Calculated properties

delafossite GaCuO2, biaxially strained by +0.5% in the (10-10) plane by HSE06 -> theoretical minimum direct energy gap 3.726 eV, strain energy Es 0.688 meV/atom, average in-plane normal stress (+ tensile, − compressive) 1.992 GPa [experiment: unstrained GaCuO2 (Pna21): band gap = 1.47 eV (powder, diffuse reflectance absorption edge)]
BiCaN (Pmmn) by rev-vdW-DF2 -> bulk modulus B0 50 GPa
Sr4N2HI (R-3m) by LDA (VWN) -> me* 0.72 mₑ
chalcopyrite AgAlS2 (I-42d), +1.2% biaxial strain in the (110) plane by r2SCAN -> lowest zone-center optical phonon frequency (negative if imaginary) 37.01 cm-1
CuPdAsS (P4/nmm) by r2SCAN -> theoretical band gap 0.00 eV
Ir2CoGa (P4/mmm) by OFR2 (remark: not the ground state) -> D(E) averaged from about 0.2 eV below to about 0.2 eV above EF 1.215 states/eV per atom, average electron speed at the Fermi level 2.453 10⁵ m/s, spin polarization around the Fermi energy -31.63 %, max. atomic spin moment ms 1.160 μ_B
AgPSe (Pnma) by r2SCAN -> crystallographic density Dx 5.308 g/cc, mean distance to the closest neighbouring atom 2.291 Å, unit-cell edge length a 12.41 Å, unit-cell parameter b 3.652 Å, lattice parameter c 6.012 Å, average distance from the P site to its 4 nearest neighbors 2.319 Å
Al6Zn2Au (P-62m) by PBEsol -> lowest zone-center optical phonon frequency (negative if imaginary) 81.86 cm-1, 300 K lattice-scattering resistivity in the basal plane 13.64 μΩ·cm, phonon resistivity ρph parallel to c at room temperature 7.874 μΩ·cm, λ 0.477, electronic MFP λe (T = 300 K) 10.92 nm
BiAlCd2O6 (R3) by vdW-DF-cx -> mean atomic volume 12.1 Å³/atom
Ga4AlP4Sb (Imm2) by GFN1-xTB (tight binding) -> bulk modulus B0 68 GPa
CaAg2GeS4 (I222) by LDA -> mean atomic volume 20.3 Å³/atom
BaNa2O2 (P-3m1) by PBEsol -> stiffness matrix element C33 96.08 GPa, stiffness matrix element C44 41.75 GPa, Poisson's ratio (Voigt–Reuss–Hill average) 0.256, longitudinal sound speed in the polycrystalline material 5.043 km/s, transverse acoustic velocity vT in polycrystalline form 2.889 km/s, elastic Debye temperature θD 373.8 K
Hf2TiZrO8 (C222) by PET-MAD-S 1.6 (machine-learned potential) -> mean atomic volume 13.5 Å³/atom
PtSnTiSe6 (P3m1) by PBEsol+DMFT -> maximum dynamically screened moment of a d shell in the paramagnetic state 0.041 μ_B, highest instantaneous on-site magnetic moment of the d electrons 1.451 μ_B
Ni2TiHfSi8 (P2/m) by HSE06 -> theoretical band gap 0.00 eV
Ag2MgSiSe4 (I-42m) by N12-SX -> mean atomic volume 25.2 Å³/atom